formula  space group  system  observed  functional  remark  result
BiSbSe3  No. 62  (1 0 0) surface, 17.4-Å-thick slab  -  PBE  doubtful: the cell may not be fully relaxed  specific surface energy 0.04 J/m2
CuAl2 intermetallic  No. 65  neutral Al_Cu center, copper-rich, 36 atoms/cell  -  PET-OMat-S (machine-learned potential)  -  E_form 0.35 eV
In3P2As  No. 156  (11-20) surface, 8.5-Å-thick slab  -  r²SCAN  -  VBM depth below vacuum 5.35 eV
CoFe intermetallic  -  slab model of the (100) surface, ~8 Å thick, outermost Fe replaced by Pt  -  PBE+rVV10L  -  average DOS within approximately ±0.2 eV of the Fermi level 1.067 states/eV per atom; largest on-site spin moment 2.785 Bohr magnetons
4H-Au  No. 194  (0001) surface, 16.8-Å-thick slab  -  PBEsol  -  average DOS within approximately ±0.2 eV of the Fermi level 0.309 states/eV per atom
Al5P4As  Imm2  (100) surface, 7.8 Å film  -  HSE06@PBE  -  conduction band minimum below the vacuum level 3.99 eV
CaMgH4  P21/m  (100) surface, 17.3 Å film  -  PBE  -  VBM depth below vacuum 5.84 eV
WGeSi  I4mm  -  -  optB88-vdW  -  average DOS within approximately ±0.2 eV of the Fermi level 0.163 states/eV per atom; average vF 4.781 10⁵ m/s
BaWO4 (barium tungsten oxide)  No. 141  (1 1 0) surface, 11.3-Å-thick slab  -  r²SCAN  -  mean NN distance 1.934 Å; slab thickness d between the centres of the outermost atoms 10.49 Å; shortest nearest-neighbor distance 1.777 Å
Co3S4 (cobalt sulfide)  No. 141  -  -  PBE  -  average DOS within approximately ±0.4 eV of the Fermi level 0.664 states/eV per atom
CaZn2Ge2 (calcium zinc germanide)  No. 129  (1 0 0) surface, 8.5-Å-thick slab  -  LDA  -  average DOS within approximately ±0.2 eV of the Fermi level 0.315 states/eV per atom
ScBAs2  No. 8  neutral V_As center (site 3 of 6), 36-site supercell  -  r²SCAN  -  average DOS within approximately ±0.4 eV of the Fermi level 0.307 states/eV per atom
CdZn5Te6  P1  neutral Te vacancy (site 1 of 6), 24-atom cell, from the pure elements  -  LDA  doubtful: it includes the strain energy of another functional's geometry  E_form 3.38 eV
insoluble anhydrite (CaSO4)  -  neutral V_S center, 36-site supercell  -  PBEsol  -  average outward displacement of the defect's nearest neighbors -0.223 Å; maximum change in position of a host atom 0.236 Å
YCuAsP  P4/nmm  -  -  r²SCAN  -  average DOS within approximately ±0.2 eV of the Fermi level 0.155 states/eV per atom
ThHfSi2O8  No. 119  -  -  HSE06  -  computed lowest direct band-gap energy E_dir 6.803 eV
Na5Li intermetallic  No. 164  -  -  LAK  -  average DOS within approximately ±0.4 eV of the Fermi level 0.435 states/eV per atom
Ga3V3N8  Pm  neutral H interstitial, 28-atom cell  -  revTPSS  -  net spin magnetization integrated over the cell 1 Bohr magnetons; largest on-site spin moment 0.509 Bohr magnetons
TaNbO5 (tantalum niobium oxide)  No. 12  -  -  PBE  doubtful: it includes the strain energy of another functional's geometry  ΔH_mix relative to Ta2O5 (Cmmm) and Nb2O5 (Cmmm) -0.420 meV per atom
SrCu2S2 (strontium copper sulfide)  No. 139  As_S center, sublattice concentration 1/10  -  SevenNet-l3i5 (machine-learned potential)  -  ΔE_sub 0.96 eV
ZrTiPTe2  No. 160  -  -  LDA  without LO-TO splitting  ω_max(Γ) 376 1/cm
VWMoSi6 (vanadium tungsten molybdenum silicide)  No. 42  neutral C_i center, relative to the pure elements, supercell of 27 atoms  -  PBE  -  E_form 3.41 eV
ilmenite-type TiCoO3  -  -  volume = 10.27 Å³/atom (diffraction)  rigid-ion Morse (force field)  -  V/N 10.6 Å³ per atom
LiB2C4  No. 65  neutral V_B center, relative to the pure elements, supercell of 28 atoms  -  PBE+D3(BJ)  doubtful: it includes the strain energy of another functional's geometry  E_form 3.14 eV